Simulation summary

* aluminum thiophosphate (AlPS4) (I-4), (001) in-plane biaxial strain of +1%: r2SCAN out-of-plane strain normal to (001) -1.064 %
* Cu2HgSiSTeSe2 (Cm): HSE06 electron effective mass m* 0.13 m_0
* C2MgN2S2 (P21/c), cell parameters taken from C2HgN2S2: MACE-MPA-0+D3(BJ) (machine-learned potential) (remark: without LO-TO splitting) highest optical phonon frequency at Γ 2124 cm-1
* Cu2MnSiS3Te (Cm): HSE06 (remark: not the ground state) hole eff. mass (directional harmonic avg.) 0.730 m_0, highest spin moment of any atom 4.488 Bohr magnetons
* KNaAu2S2 (Amm2): r2SCAN (remark: without LO-TO splitting) highest optical phonon frequency at Γ 328 cm-1
* chalcopyrite-type zinc germanium phosphide, (110) in-plane biaxial strain of -0.5%: HSE06 V/N 20.0 Å³/atom; vs observed: unstrained ZnGeP2 (I-42d): volume 20.05 Å³/atom (diffraction)
* Zr4V3CrGe4 (C2/m): HSE06 calculated E_g 0.00 eV
* Hf3AuAl3Si2 (P-62m): optB88-vdW V/N 17.2 Å³/atom